DFT results

With DFT-PBEsol, we obtain for CaMg2Cu4 (I4/mmm) a density of states within about 0.2 eV of the Fermi level of 0.341 states/eV per atom. With DFT-HSE06, we obtain for HfTiSi2S8 (I-4m2) a theoretical smallest direct gap of 1.975 eV. With optB88-vdW, we obtain for Au3Cd (Pm-3m) (remark: doubtful) a mean Fermi velocity of 11.29 10⁵ m/s. With DFT-PBEsol, we obtain for monoclinic ZrO2 (uniaxially strained by -3.6% along [010]) a volume of 11.5 Å³/atom. As measured, unstrained ZrO2 (P21/c) has a volume of 11.73 Å³/atom (298 K, diffraction). With GAM, we obtain for ordered AlP0.5Sb0.5 (P3m1) (at a pressure of 1 GPa) a volume of 24.8 Å³/atom. With DFT-HSE06, we obtain for HfV2C2N (P3m1) a theoretical band gap of 0.00 eV. Calculations on BrF5 (Cmc21) with DFT (LDA) yield a lowest optical phonon at the zone centre (negative if imaginary) of -49.48 cm⁻¹. With DFT-HSE06, we obtain for ZrVAs2 (P63mc) (remark: not the ground state) a formation energy of -1.07 eV/atom. With DFT-PBEsol, we obtain for MgCdZn2O4 (P-42m) a volume of 12.8 Å³/atom. With DFT-PBEsol, we obtain for ordered Mg0.75Hg0.25Te (P-43m) (uniaxially strained by +1.5% along [001]) a theoretical smallest direct gap of 1.138 eV. With MS-B86bl, we obtain for In3P2As (P-3m1) (+0.5% uniaxial strain along [0001]) a density of states within about 0.2 eV of the Fermi level of 0.456 states/eV per atom. Calculations on ordered Rb2S0.5Se0.5 (P4/mmm) with DFT-r2SCAN yield a mean electron effective mass of 0.34 m_e. Calculations on Ga5PAsSb3 (R3m) (+1.6% biaxial strain in the (10-10) plane, other dimensions held) with DFT-r2SCAN yield a lowest optical phonon at the zone centre (negative if imaginary) of 37.62 cm⁻¹. With DFT-PBEsol, we obtain for Ti2VAlN2 (Imm2) a shear modulus (Hill average) of 87.51 GPa, a Young's modulus (Hill average) of 227.7 GPa, a Drude plasma energy (mean over directions) of 3.037 eV, a resistivity times mean free path, ρλ (mean over directions) of 14.56 10⁻¹⁶ Ω m², a Poisson's ratio (Hill average) of 0.301 and a longitudinal speed of sound in a polycrystal of 7.978 km/s. Calculations on MnIn12 (Im-3) with DFT-r2SCAN yield a net magnetic moment of 0.30 μB/atom. Calculations on SrCdO2 (R-3m) with DFT-HSE06 yield a theoretical smallest direct gap of 3.553 eV. With DFT-PBEsol, we obtain for PtIn2 (Fm-3m) (+2.25% uniaxial strain along [110], other dimensions held) a density of states within about 0.2 eV of the Fermi level of 0.386 states/eV per atom, a mean Fermi velocity of 11.14 10⁵ m/s, an energy relative to the unstrained cell of 5.217 meV/atom and a uniaxial stress, positive in tension of 3.303 GPa. Calculations on ZrHf2SSe5 (P3m1) (on the lattice of ZrPt2SSe5) with rVV10 yield a lowest optical phonon at the zone centre (negative if imaginary) of 36.34 cm⁻¹. Calculations on chalcopyrite BeSiN2 (I-42d) with QSGW yield a theoretical smallest direct gap of 5.905 eV. With PBEsol+U, we obtain for MgO (Fm-3m) a volume of 9.4 Å³/atom. Measurements on it find a volume of 9.34 Å³/atom (296 K, diffraction). Calculations on Zn4Cu2Ga (I4/mmm) with DFT-PBEsol yield a formation energy of 0.05 eV/atom. Calculations on Cs2Ba2AsSb (P4mm) with r2SCAN+D4 (remark: without LO-TO splitting) yield a highest zone-center phonon frequency of 118 cm-1. Calculations on Cu4BP (P4/mmm) with DFT-HSE06 (remark: doubtful: it includes the strain energy of another functional's geometry) yield a formation energy of 0.24 eV/atom. With rVV10, we obtain for Hf2WSSe5 (P3m1) a formation energy of -0.95 eV/atom. With DFT-PBEsol, we obtain for Ag2HgPbTe4 (I-42m) a density of states within about 0.2 eV of the Fermi level of 0.288 states/eV per atom, a shear modulus (Hill average) of 11.07 GPa, a Young's modulus (Hill average) of 30.59 GPa, an elastic constant C11 of 52.97 GPa, an elastic constant C12 of 39.12 GPa and an elastic constant C13 of 38.91 GPa. Calculations on Cd6PtAg (Amm2) with DFT-r2SCAN yield a formation energy of -0.16 eV/atom. Calculations on LaRu2SiGeN (I4mm) with HISS+SOC (remark: doubtful: the cell and its end members may not have kept one structure) yield an energy of mixing from LaRu2Si2N and LaRu2Ge2N in the I4/mmm structure of -0.626 meV/atom. Calculations on Sr2Ge3Al (P-6m2) with r2SCAN+SOC yield a volume of 25.5 Å³/atom. With DFT-HSE06, we obtain for In5N2P2As (R3m) a density of states within about 0.2 eV of the Fermi level of 0.059 states/eV per atom. With DFT-HSE06, we obtain for RbMg4Sb3 (P4/mmm) (at 8 GPa) a lowest optical phonon at the zone centre (negative if imaginary) of 71.78 cm⁻¹. With Stillinger-Weber (force field), we obtain for wurtzite CdS (P63mc) (uniaxially strained by -0.5% along [1-100]) a volume of 24.8 Å³/atom. In the lab, unstrained CdS (P63mc) shows a volume of 25.12 Å³/atom (diffraction). Calculations on Y6ZnGeN8 (P-42m) with PET-OMAD-S (machine-learned potential) yield a formation energy of -1.14 eV/atom.